MoOs2Zn (space group Fm-3m); r²SCAN; ρ: 15.72 g/cm³; atomization energy per atom: 5.74 eV atom⁻¹; DOS at EF: 0.212 per eV per atom
Li2MgIrGe (space group R3m); GGA-PBE; average volume per atom: 15.0 Å³/atom
Zr3Ru (space group P4/mmm); GGA-PBE; average volume per atom: 20.2 Å³/atom
KTaF6 (space group P42/mcm); r²SCAN; calculated electronic band gap: 7.10 eV
KAgO (space group I4/mmm); an independent-particle absorption spectrum (r²SCAN, shifted to HSE06's gap); absorption onset (α = 1 μm⁻¹): 3.06 eV; ε∞ (IPA): 3.72; reciprocal dispersive power: 12.9; polarization anisotropy of the absorption onset: 0.67 eV; calculated blueshift of the optical absorption onset from the electronic band gap: 0.12 eV
CrB-type YSi; r²SCAN; minimum plasma frequency over all directions: 2.09 eV; ħω_p (largest principal component): 5.63 eV; r.m.s. velocity on the Fermi surface: 5.10 10⁵ m/s; resistivity–MFP product: 17.7 10⁻¹⁶ Ω m²; best-axis ρλ product: 8.2 10⁻¹⁶ Ω m²; resistivity × electron MFP, worst axis: 57.3 10⁻¹⁶ Ω m²
ZrTa₃C₄ (space group P4/mmm); GGA-PBE; heat of formation: -0.66 eV atom⁻¹
Ca2Tl (space group P63/mmc), wavelength: 300, thickness: 10; r²SCAN, for the best-conducting or the mean polarisation (remark: above a zero of ε1 at 0.74 eV that is too damped to count); lowest plasmon excitation energy (polarization-averaged or polarized along the best-conducting direction): 10.07 eV
Na2Tl2P2S6 (space group C2/m); r²SCAN+rVV10; hole effective mass in the heaviest direction: 3.54 m₀; separation ΔE between the top valence band and the next lower band at the hole band edge: 0.47 eV; smallest direct gap between the first and second conduction bands near the band edge: 0.95 eV; minimum splitting between the top two valence bands near the VBM: 0.15 eV
In₄SnSe₄ (space group Pa-3); HSE; calculated electronic band gap: 1.72 eV; vs experiment: band gap = 1.6 eV (powder, diffuse reflectance UV-visible spectroscopy)
YCuOSe (space group P4/nmm); r²SCAN+rVV10; wavenumber of the softest optical phonon: 62 1/cm; maximum phonon frequency ω_max at Γ (with NAC): 586 1/cm; combined spectral width of the hyperbolic regions: 260 1/cm
LiPt₆Sb (space group Fm-3m); r²SCAN; volume-normalized absorption cross-section of a small spherical particle in water, averaged over λ = 700–1350 nm: 3.9 μm² per μm³; volume-normalized absorption cross-section of a small spherical particle in water, averaged over λ = 400–700 nm: 11.4 μm² per μm³
Be2ZrN2 (space group P63/mmc); r²SCAN+rVV10; calculated minimum vertical gap between the valence and conduction bands: 1.84 eV
CuGaSi₂As₄ (space group I-4); r²SCAN+rVV10; lowest optical phonon frequency ω_opt(Γ): 84 1/cm; maximum phonon frequency ω_max at Γ (with NAC): 407 1/cm
Na₂CdSnS₄ (space group P2/m); r²SCAN+rVV10; calculated minimum vertical gap between the valence and conduction bands: 1.02 eV
LiMgRhAs (space group F-43m); GGA-PBEsol; average volume per atom: 14.2 Å³/atom
alpha-cristobalite GaPO₄; HSE; calculated minimum vertical gap between the valence and conduction bands: 6.63 eV; vs experiment: GaPO4 (P3121): band gap = 7.1 eV
1T-PtS₂; r²SCAN+rVV10; heat of formation: -0.44 eV atom⁻¹; vs experiment: formation enthalpy = -26.64 kcal/mol, or -0.3851 eV/atom (298 K)
Ba₂Mg(BO₃)₂ (space group R-3m); HSE; calculated minimum vertical gap between the valence and conduction bands: 6.61 eV
perovskite SmMnO₃; r²SCAN (remark: 4f moments left out); highest magnetic moment on any atom: 3.24 μB; volume magnetization μ0M: 0.00 T; energy of the lowest non-ferromagnetic order relative to the ferromagnetic state: -6 meV per magnetic atom
LuAlF₆ (space group P312); r²SCAN; static εr: 6.4
La₂ZnO₂S₂ (space group P4₂/nmc), temperature: 300; Boltzmann equation in PET-MAD, on a structure that the potential relaxed and DFT didn't; ratio of coherences' conductivity κC to total lattice thermal conductivity at 300 K (Boltzmann equation, machine-learned force field): 2 %; fraction of the scattering of heat-carrying phonons arising from four-phonon (4ph) processes at 300 K in a Boltzmann transport calculation with a machine learning interatomic potential (MLIP): 5 %; cutoff MFP giving half of the total lattice thermal conductivity at 300 K by the BTE with a machine-learned force field: 19.6 nm
LiAuTe (space group F-43m), element: Te; PBEsol, harmonic; single-axis r.m.s. vibration amplitude of tellurium at 298 K calculated with the PBEsol functional: 0.105 angstrom
Th₂PtC₂ (space group I4/mmm); GGA-PBE; net magnetic moment μ: 0.00 Bohr magnetons per atom